First-principles data

DFT-HSE06 predicts that a Sb-on-Zn substitution (Sb<sub>Zn</sub>) (site 1 of 2) in tetragonal CdZn<sub>3</sub>Se<sub>4</sub> (P-4m2) (Sb doping level: 4.17%) has a largest spin moment on one atom of 0.015 μB. DFT-HSE06 predicts that orthorhombic sodium iron trifluoride(100) (Pnma) (d<sub>slab</sub> = 11.3 Å) has a largest spin moment on one atom of 3.590 μB. DFT-r2SCAN predicts that Ag2CrGaO4 (C2/m) has a largest spin moment on one atom of 2.549 μB. DFT-r2SCAN predicts that a Ni-on-Rh substitution (Ni<sub>Rh</sub>) in rhombohedral InRhF<sub>6</sub> (R-3) (site fraction 1/4) has a largest spin moment on one atom of 1.945 μB. DFT-HSE06 predicts that orthorhombic MnZn<sub>2</sub>N<sub>3</sub>(100) (Cmc2<sub>1</sub>) (d<sub>slab</sub> = 9.4 Å) (remark: not the ground state) has a largest spin moment on one atom of 1.890 μB. DFT-HSE06 predicts that thortveitite-type cobalt pyroarsenate has a largest spin moment on one atom of 2.734 μB. DFT-PBEsol gives a neutral missing Si atom (v<sub>Si</sub>) in orthorhombic Mg<sub>2</sub>SnSiN<sub>4</sub> (P222<sub>1</sub>) (32-site supercell) a largest spin moment on one atom of 0.650 μB. MGGAC gives a Cu-on-Mn substitution (Cu<sub>Mn</sub>) (7-fold site) in hexagonal LaMn<sub>3</sub>Ge<sub>2</sub> (P6<sub>3</sub>/mmc) (Cu doping level: 16.7%) a largest spin moment on one atom of 4.157 μB. DFT-r2SCAN predicts that a neutral Hf vacancy (site 2 of 2) in Hf2TiGeO8 (P2) (36-atom cell) has a largest spin moment on one atom of 1.099 μB. DFT (LDA) gives tetragonal Y<sub>2</sub>MnAsO<sub>8</sub> (I-4m2) a largest spin moment on one atom of 1.643 μB. EV93 gives trigonal KLiMnCl<sub>6</sub>(11-20) (P312) (d<sub>slab</sub> = 12.5 Å) a largest spin moment on one atom of 2.970 μB. DFT-PBEsol predicts that cubic ScCo(110) (Pm-3m) (d<sub>slab</sub> = 13.0 Å) has a largest spin moment on one atom of 0.079 μB. DFT-PBEsol predicts that monoclinic Li<sub>10</sub>C<sub>19</sub>PO<sub>20</sub> (Cm) has a largest spin moment on one atom of 0.127 μB. DFT-PBEsol gives cubic CaMnF<sub>6</sub> (Fm-3m) a largest spin moment on one atom of 2.670 μB. DFT-PBEsol predicts that rhombohedral CsCrTe<sub>2</sub> (R-3m) has a largest spin moment on one atom of 3.165 μB. DFT-HSE06 predicts that monoclinic LiFeSn<sub>2</sub>O<sub>6</sub> (C2/c) (remark: not the ground state) has a largest spin moment on one atom of 4.152 μB. DFT-r2SCAN gives triclinic TlCrBF<sub>6</sub> (P1) a largest spin moment on one atom of 3.702 μB and a median energy of the optical transitions of 9.268 eV. DFT-HSE06 gives orthorhombic Hf<sub>2</sub>WTiO<sub>8</sub> (Immm) a largest spin moment on one atom of 1.015 μB. HSE03 gives rhombohedral Ba<sub>6</sub>Os<sub>2</sub>N<sub>6</sub>O (R-3) a largest spin moment on one atom of 0.487 μB. DFT (LDA) gives trigonal chromium triiodide (P-31m) a largest spin moment on one atom of 2.803 μB. Measurements on CrI3 (R-3) find an ordered moment of 3 μB (for Cr, 4 K, neutron powder diffraction). r2SCAN+D3(BJ) gives trigonal CsVS<sub>2</sub>O<sub>8</sub> (P-3) a largest spin moment on one atom of 1.673 μB. DFT (LDA) gives a neutral Ga-on-As antisite (site 1 of 3) in Ga5Al3P5As3 (Pm) (32-atom cell) a largest spin moment on one atom of 0.000 μB. r2SCAN+D3(BJ)-ATM predicts that a neutral missing O atom (v<sub>O</sub>) in monoclinic Cs<sub>2</sub>OsO<sub>2</sub>F<sub>4</sub> (C2/m) (36-site supercell) (remark: doubtful: differences from other cells or methods may come from unequal k-meshes, smearings or other settings) has a largest spin moment on one atom of 0.829 μB. DFT-PBEsol predicts that Cu substituting for Pd in Cr3PdN (R-3m) (1 in 7) (remark: doubtful) has a largest spin moment on one atom of 0.479 μB.